## AlMoN2 (#164)
DFT-PBEsol results
density of states within about 0.2 eV of the Fermi level: 0.283 states/eV per atom
mean Fermi velocity: 6.294 10⁵ m/s

## CoNi2Sb8 (#2)
LDA (VWN) results
density of states within about 0.4 eV of the Fermi level: 0.485 states/eV per atom

## C10H14O4Pt (#2), 4 GPa
HSE06+D3 results
calculated smallest direct gap: 3.464 eV

## Lu2Mo2C3 (C2/m)
DFT-PBEsol results
reflectance at 589 nm: 48.88 %
refractive index at 589 nm: 3.401
extinction coefficient at 589 nm: 2.691
refractive index at 193 nm: 2.029
extinction coefficient at 193 nm: 2.115

## Mo3Se2Te4 (P3m1)
PET-OMat-S (machine-learned potential) results
remark: doubtful: it includes the strain energy of another functional's geometry
formation energy: -0.38 eV/atom

## Ti4RuAu (#123)
DFT (LDA) results
volume: 15.2 Å³/atom

## SbGa3S4Te2 (#8)
hybrid DFT (HSE06) results
formation energy: -0.45 eV/atom

## Mg4Rh2PtAu (R-3m), -1% biaxial strain in the (0001) plane
PBEsol+DMFT results
largest lasting moment of a d shell in the paramagnet: 0.018 μB
largest instantaneous moment of a d shell: 0.955 μB
mass enhancement of the quasiparticles: 1.037

## S (#154)
RS-DDH results
calculated smallest direct gap: 3.942 eV

## LaCdIn2Al4 (#123), +3% strain applied along the [110] axis
MS2 results
density of states within about 0.2 eV of the Fermi level: 0.364 states/eV per atom
energy relative to the unstrained cell: 2.448 meV/atom
uniaxial stress, positive in tension: 1.065 GPa

## MnFeNi6 (#123)
DFT-PBEsol results
volume: 10.7 Å³/atom

## SrAgIn (#189)
hybrid DFT (HSE06) results
volume: 27.8 Å³/atom

## Cd3WN4 (#121)
DFT-PBEsol results
density: 7.918 g/cm³
mean distance to the nearest neighbour: 2.016 Å
lattice constant a: 4.982 Å
lattice constant c: 9.754 Å
mean distance from the Cd site to its 4 nearest neighbours: 2.244 Å

## Zr2PdLi3Al2 (#156), fixed Zr2PdCu3Al2 cell
HSEsol results
calculated band gap: 0.00 eV

## MgY2SiSe6 (R-3)
hybrid DFT (HSE06) results
calculated band gap: 1.35 eV

## ScAl3C3 (P63/mmc)
SCAN+rVV10 results
remark: doubtful: it includes the strain energy of another functional's geometry
formation energy: -0.54 eV/atom

## Ba2CoNbO6 (#225)
hybrid DFT (HSE06) results
density: 6.985 g/cm³
mean distance to the nearest neighbour: 2.138 Å
lattice constant a: 7.920 Å
mean distance from the Ba site to its 12 nearest neighbours: 2.800 Å

## CoIrNi2Cu2 (#12)
MACE-MPA-0 (machine-learned potential) results
shear modulus (Hill average): 79.65 GPa
Young's modulus (Hill average): 210.3 GPa
Poisson's ratio (Hill average): 0.320
longitudinal speed of sound in a polycrystal: 5.123 km/s
transverse speed of sound in a polycrystal: 2.636 km/s
elastic Debye temperature: 384.2 K

## YSc2GaC (#123), fixed YSc2AlC cell
hybrid DFT (HSE06) results
bulk modulus: 92 GPa

## HfSnSe4 (P-3m1)
r2SCAN+rVV10 results
volume: 25.8 Å³/atom

## RuO2 (#12), (001) plane strained biaxially by +1%, remaining dimensions unchanged
WC results
density of states within about 0.2 eV of the Fermi level: 0.559 states/eV per atom

## Co3RhNi2 (#156)
DFT-PBEsol results
magnetic moment: 1.12 μB/atom

## C3H6N8O6 (#2), 1 GPa
HSE06+D3(BJ) results
volume: 9.5 Å³/atom
measured: C3H6N8O6 (P-1) at ambient pressure: volume 10.13 Å³/atom (298 K, diffraction)

## BiSbSeTe2 (#5), 2 GPa
optB88-vdW results
volume: 31.5 Å³/atom